{"formula": "In17PaMo2TcO36", "sg": "P1", "xc": "DFT (r2SCAN)", "remark": "the magnetic order is undecided", "net magnetic moment μ [μB per atom]": 0.1}
{"formula": "Bi4Si3S12", "sg": "I-43d", "xc": "hybrid DFT (HSE06)", "calculated energy band gap [eV]": 2.5}
{"formula": "Cu5AuGa2Al4O12", "sg": "P2/m", "xc": "DD-r²SCANH with spin-orbit coupling", "calculated energy band gap [eV]": 3.3}
{"formula": "Tb2Te2Se", "sg": "Pnma", "xc": "r²SCAN+rVV10", "density [g/cm^3]": 7.50, "formation energy ΔE_cp relative to the most competing phases [meV/atom]": 67}
{"formula": "Ba5Ta2O9(O2)", "sg": "Cmcm", "xc": "hybrid DFT (HSE06)", "calculated energy band gap [eV]": 4.5}
{"formula": "Ba2ScPaO6", "sg": "Fm-3m", "xc": "DFT (r2SCAN)", "net magnetic moment μ [μB per atom]": 0.0}
{"formula": "Y2CoCuGa2", "sg": "Pmc21", "case": "(011) face", "xc": "DFT (r2SCAN)", "ΔE_ads of undissociated N2 at the r²SCAN level [eV]": -1.50}
{"formula": "LaReBeB3", "sg": "Cmmm", "case": "(131) face", "xc": "DFT (r2SCAN)", "surface energy per unit area [J/m^2]": 1.8}
{"formula": "CaLaAlHfO6", "sg": "P21", "xc": "an estimate of Ce³⁺'s light (r²SCAN+U ΔSCF and a learned potential's force constants, scaled to measurement)", "predicted energy of the 5d–4f luminescence of Ce³⁺ [eV]": 3.78}
{"formula": "BiW2Se4Br3", "sg": "P312", "xc": "DFT (r2SCAN)", "formation energy per atom [eV per atom]": -0.7}
{"formula": "MgRh3B", "sg": "Pm-3m", "case": "(210) surface", "xc": "r²SCAN+rVV10", "surface energy per unit area [J/m^2]": 2.4}
{"formula": "NaCrV4O12", "sg": "C2/c", "xc": "r²SCAN+U", "modulus of elasticity in shear [GPa]": 57, "Young's modulus [GPa]": 144}